Computed values

- LuOF (#166): GGA-PBE ΔHf -3.74 eV per atom
- Ta3Ru2Ga (P4/mmm): MACE-MPA-0 (machine-learned potential) ΔHf -0.25 eV per atom
- InAl2P2As (#156): GGA-PBEsol ΔHf -0.38 eV per atom
- MgO (#225): PBE+D3 ΔHf -2.79 eV per atom [experiment: formation enthalpy -601.7 kJ/mol (298 K, Kubaschewski thermochemical tables)]
- RuNiSi2 (P4/mmm): SCAN ΔHf -0.52 eV per atom
- RuTi2C2N (P-3m1): GGA-PBEsol ΔHf -0.69 eV per atom
- rhombohedral Al4C3 (R-3m): PET-OMat-S+D3(BJ) (machine-learned potential) ΔHf -0.14 eV per atom [experiment: formation enthalpy -208.8 kJ/mol, or -0.3092 eV/atom (298.15 K)]
- shandite-type Ni3Sn2S2 (R-3m): LDA (remark: doubtful: it includes the strain energy of another functional's geometry) ΔHf -0.50 eV per atom
- ordered KO3Br0.5Cl0.5 (#160): GGA-PBEsol ΔHf -0.80 eV per atom
- ordered Sc0.5Al0.5N (#129): r²SCAN ΔHf -1.75 eV per atom
- TiNb3H8 (#221): PET-OMAD-S (machine-learned potential) ΔHf -0.40 eV per atom
- LaYO3 (P-6m2): r²SCAN (remark: doubtful: it includes the strain energy of another functional's geometry) ΔHf -3.51 eV per atom
- half-Heusler TiRhSb (F-43m): r²SCAN ΔHf -0.95 eV per atom
- cubic Nb3Sn: SCAN (remark: doubtful: it includes the strain energy of another functional's geometry) ΔHf -0.26 eV per atom [experiment: NbSn0.3333 (alloy, Pm-3n): formation enthalpy -21.59 kJ/mol (298 K, Knudsen effusion mass spectrometry at high temperature)]
- GaBP2 (#115): GGA-PBEsol ΔHf -0.22 eV per atom
- HfZrMo2N4 (P4/mmm): MACE-MPA-0 (machine-learned potential) ΔHf -1.00 eV per atom
- NiIn2 (#140): r²SCAN ΔHf -0.14 eV per atom
- anatase TiO2 (I41/amd): LDA (remark: doubtful: it includes the strain energy of another functional's geometry) ΔHf -3.39 eV per atom [experiment: formation enthalpy -939.7 kJ/mol (anatase, 298 K)]
- KLiTe (#129): GGA-PBEsol ΔHf -1.07 eV per atom
- ordered W0.75Mo0.25 (#221): GGA-PBE ΔHf 0.47 eV per atom
- NaSbTe2 (#166): rSCAN ΔHf -0.53 eV per atom
- Y4P3S (Pm-3m): PET-OMAD-S (machine-learned potential) ΔHf -1.86 eV per atom
- Pt3Ni2 (P-3m1): vdW-DF2 ΔHf 0.10 eV per atom
- ordered Sc0.5Ga0.5N (#156): GGA-PBEsol ΔHf -1.13 eV per atom